Hf2OSi (P6_3/mmc) by HSE -> electronic density of states near the Fermi level (within about 0.2 eV) 0.251 states/eV per atom, GH 93.26 GPa, Young's modulus (Voigt–Reuss–Hill average) 237.8 GPa, C11 283.6 GPa, C12 105.2 GPa, C13 130.1 GPa
CaMg5Ge2O2 (Imm2) by DFT-LDA -> ΔHf -1.18 eV/atom
Ge4HfTa4Ti2Zr (Amm2) by GAM -> volume 17.8 Å3/atom
CaCd3Te5Zn (R3m) by GGA-PBEsol (remark: without LO-TO splitting) -> highest optical phonon frequency at Γ 224 1/cm
Li2BaSnO4 (I-42m), on the lattice of Li2BaGeO4 by DD-r²SCANH -> theoretical E_gap 5.78 eV
HfN2Zn (I-42d) by GGA-PBEsol -> B0 154 GPa
Cd2Mg3Se6Zn (P-4m2) by GGA-PBEsol -> volume 26.1 Å3/atom
Al6AsN5 (P31m) by r²SCAN -> min. optical phonon freq. at Γ (imag. as negative) 182.0 1/cm, orientation-averaged phonon thermal conductivity at 300 K 51.18 W m-1 K-1, κL (⊥ c, 300 K) 49.34 W m-1 K-1, lattice contribution to the c-axis thermal conductivity at 300 K 54.86 W m-1 K-1, average lattice thermal conductivity of the isotopically pure crystal at 300 K 51.20 W m-1 K-1
BaCuNi (P-6m2) by PET-OMat-S (machine-learned potential) -> C44 22.36 GPa, Poisson's ratio (Hill) 0.290, longitudinal wave speed cL in a polycrystal 3.604 km s⁻¹, polycrystalline transverse sound velocity 1.960 km s⁻¹, θD^el 227.6 K
Cu3F2Se (Immm), in the Ag3SeF2 lattice by DFT-LDA -> electronic density of states near the Fermi level (within about 0.2 eV) 0.262 states/eV per atom
W2P (I4/mcm) by GGA-PBEsol -> electronic density of states near the Fermi level (within about 0.2 eV) 0.625 states/eV per atom
Bi3O2SbTe4 (Cm) by GGA-PBEsol -> volume 28.0 Å3/atom
BaLi2S4Si (I-42m) by PET-MAD-S 1.6 (machine-learned potential) -> volume 21.9 Å3/atom
spinel MgO4V2 (Fd-3m), under uniaxial strain of -0.8% in the [001] direction by SevenNet-0 (machine-learned potential) (remark: not the ground state) -> min. optical phonon freq. at Γ (imag. as negative) -48.29 1/cm
AlAs5Ga2In2 (I-4m2) by GGA-PBEsol (remark: without LO-TO splitting) -> highest optical phonon frequency at Γ 359 1/cm
BaNiO3 (P6_3mc) by r²SCAN (remark: doubtful) -> volume 13.2 Å3/atom [measured: volume = 13.20 Å³/atom (diffraction)]
GaLaOS2 (Pca2_1) by SevenNet-l3i5 (machine-learned potential) -> min. optical phonon freq. at Γ (imag. as negative) 48.20 1/cm
AlZn4 (Cmmm) by GAM (remark: doubtful: it relaxed to a cell whose proportions differ from the given one's by over 8%) -> volume 17.5 Å3/atom
GePbS6Se2Zr2 (Cm), P = 4.5 GPa by r²SCAN+D3(BJ) -> theoretical E_gap 0.56 eV
C4Ti2V3 (C2/m) by SOGGA -> volume 10.0 Å3/atom
H2MoSr2 (Fmmm) by PBEsol+DMFT -> largest paramagnetic-state d-shell local moment at long times 4.141 μ_B, largest instantaneous d-shell moment m_inst 4.219 μ_B
Cd2Hg2SeTe3 (Fmm2) by GGA-PBEsol -> min. optical phonon freq. at Γ (imag. as negative) 24.64 1/cm, orientation-averaged phonon thermal conductivity at 300 K 1.577 W m-1 K-1, average lattice thermal conductivity of the isotopically pure crystal at 300 K 1.582 W m-1 K-1
C4Si2TaW (P3m1) by SCAN (remark: doubtful: it includes the strain energy of another functional's geometry) -> ΔHf 0.09 eV/atom
InLa2N4Sc (P4/mmm) by vdW-DF3-opt1 -> ΔHf -1.05 eV/atom
AlNb6Pt (Pm-3) by HSE12s -> theoretical E_gap 0.00 eV
alpha-GeTe, under uniaxial strain of +3% in the [11-20] direction by r²SCAN -> E_strained − E_unstrained 5.042 meV atom⁻¹, uniaxial tensile stress (negative in compression) 2.013 GPa
PdNi3Ge2 (P4mm) by GGA-PBEsol (remark: without LO-TO splitting) -> highest optical phonon frequency at Γ 309 1/cm
AgInNa2Se2 (P-6m2), in the Na2AgAuSe2 lattice by PET-OMat-S (machine-learned potential) (remark: without LO-TO splitting) -> highest optical phonon frequency at Γ 218 1/cm
Al5C3N (P6_3mc), ε_biax = +1% in the (0001) plane by Hartree-Fock -> theoretical direct gap Eg,dir 8.891 eV
EuPtSiSn2 (I4mm) by GGA-PBEsol -> volume 22.3 Å3/atom
AsSc2 (P4/nmm) by GGA-PBEsol (remark: without LO-TO splitting) -> highest optical phonon frequency at Γ 299 1/cm
BiCuZn (F-43m) by PET-OMat-S (machine-learned potential) -> B0 54 GPa